ThSi2-type YSi<sub>2</sub>; DFT (LDA); volume 18.3 Å^3/atom; vs experiment: YSi2 (P6/mmm): volume 17.71 Å³/atom (diffraction)
LiSe (Cmce); DD-r2SCANH; calculated band gap 2.27 eV
Ga4BP5 (R3m); DFT (r2SCAN); a-axis length 3.737 Å; unit-cell edge length c 46.00 Å; crystallographic density D<sub>x</sub> 3.980 g/cm3; average nearest-neighbor distance 2.238 Å
N (P6<sub>3</sub>/mmc); HSE06+D3; E<sub>onset</sub> (α = 10 μm⁻¹) 10.18 eV; optical reflectance for 589 nm light 2.075 %; index of refraction at 589 nm 1.337; extinction coefficient κ (λ = 589 nm) 0.000; index of refraction at 193 nm 1.409; extinction coefficient κ (λ = 193 nm) 0.000; vs experiment: N2 (solid): refractive index 1.22 (4 K)
CoPd (Pmma), -3% biaxial strain in the (001) plane; PBEsol+SOC; net spin moment 1.11 Bohr magnetons per atom; vs experiment: unstrained CoPd (Fm-3m): saturation moment per atom 1.16 μB (extrapolated to 0 K and infinite field, magnetic induction)
IrGe<sub>4</sub> (P3<sub>1</sub>21), -3% biaxial strain in the (0001) plane; DFT (r2SCAN); D(E) averaged from about 0.4 eV below to about 0.4 eV above E<sub>F</sub> 0.225 states/eV per atom; strain-induced change in total energy 25.38 meV/atom; direction-averaged in-plane stress σ<sub>ip</sub> (positive for tension) -8.099 GPa
Pt5CuP (P4/mmm), -0.75% biaxial strain in the (001) plane; vdW-DF-C09; volume 14.7 Å^3/atom
CoPd<sub>4</sub>Sn<sub>5</sub> (P4/mmm); DFT-PBEsol; E<sub>f</sub> -0.29 eV atom⁻¹